1. ZrRu4Ge3 (space group Im-3m): PET-OMat-S (machine-learned potential) E_form -0.36 eV per atom
2. CaFe2O4-type strontium indium oxide: r2SCAN cell volume per atom 13.3 Å3/atom; vs measured: volume 13.10 Å³/atom (diffraction)
3. TaRuO4 (space group I41md): PBEsol (remark: doubtful) E_form -2.04 eV per atom
4. scandium disilicide (space group P21/m), in the TiSi2 lattice: r2SCAN calculated band gap 0.00 eV
5. Al2GaHf (space group I4/mmm): LDA E_form -0.46 eV per atom
6. Fr2RhF5 (space group P4/mmm): PBEsol near-Fermi-level density of states (DOS, window half-width ≈ 0.4 eV) 0.679 states/eV per atom, degree of spin polarisation around EF -4.92 %, largest single-site spin moment (m_max) 0.109 Bohr magnetons
7. NiHfAs (space group P63/mmc): HSE06 cell volume per atom 15.5 Å3/atom
8. GaV2C (space group R3m): HSE06 lowest zone-center optical phonon frequency (negative if imaginary) 128.1 cm-1